Calculated properties

Calculations on NbCr3Al2C2 in P3m1 (-3% biaxial strain in the (0001) plane, other dimensions held) with DFT-PBEsol yield an energy relative to the unstrained cell of 32.35 meV/atom and a mean in-plane stress, positive in tension of -15.67 GPa.

Calculations on Sc3AlN4 in P2/m (-0.75% biaxial strain in the (100) plane) with DFT-r2SCAN yield a volume of 10.6 Å³ per atom.

Calculations on GaInSTe in Cm (ordered, space group Cm, 50% unlike pairs) with r2SCAN+D3(BJ) (remark: doubtful) yield a hole mass (harmonic mean over directions) of 0.669 m_e.

Calculations on BaRhO6Br in P312 (on the lattice of BaRhO6I) with MACE-MPA-0 (machine-learned potential) yield a shear modulus (Hill average) of 11.73 GPa, a Young's modulus (Hill average) of 33.04 GPa, an elastic constant C11 of 85.92 GPa, an elastic constant C12 of 69.19 GPa, an elastic constant C13 of 32.54 GPa and an elastic constant C33 of 103.7 GPa.

With DFT-r2SCAN, we obtain for CuGaNiTi in F-43m a density of 7.773 g/cm³, a mean distance to the nearest neighbour of 2.553 Å, a lattice constant a of 5.896 Å and a mean distance from the Cu site to its 8 nearest neighbours of 2.553 Å.

With DFT-PBEsol, we obtain for Br6GeK2 in I4/m (at the lattice parameters of K2GeCl6) a shear modulus (Hill average) of 8.87 GPa, a Young's modulus (Hill average) of 24.74 GPa, an elastic constant C11 of 57.16 GPa, an elastic constant C12 of 18.01 GPa and an elastic constant C13 of 40.75 GPa.

Calculations on CoCuRhTi in F-43m with DFT-PBEsol yield a bulk modulus of 210 GPa.

Calculations on paratellurite (O2Te) (uniaxial [001] strain of +2%, laterally clamped) with DD-r2SCANH yield a computed smallest direct gap of 4.839 eV. Experimentally, unstrained O2Te (alpha-O2Te (paratellurite), P41212) has a smallest direct gap of 3.79 eV (powder, diffuse reflectance spectroscopy).

Calculations on Lu6TeSSe in Cm with DFT-PBEsol yield a density of 10.04 g/cm³, a mean distance to the nearest neighbour of 2.819 Å, a lattice constant a of 11.95 Å, a lattice constant b of 3.748 Å, a lattice constant c of 9.543 Å and a β of the conventional cell of 94.19 °.

With PET-OMat-S (machine-learned potential), we obtain for FeGa3Ir2 in P4/mmm an elastic constant C44 of 79.26 GPa, a Poisson's ratio (Hill average) of 0.308, a longitudinal speed of sound in a polycrystal of 4.810 km/s, a transverse speed of sound in a polycrystal of 2.533 km/s and an elastic Debye temperature of 354.1 K.

With PET-OMat-S (machine-learned potential), we obtain for Ga2GdMnRu in I-4m2 a volume of 17.9 Å³ per atom.

Calculations on Cu2GeTe3 in Imm2 (ε_[001] = -0.5%, uniaxial) with DFT-PBEsol yield a computed band gap of 0.00 eV.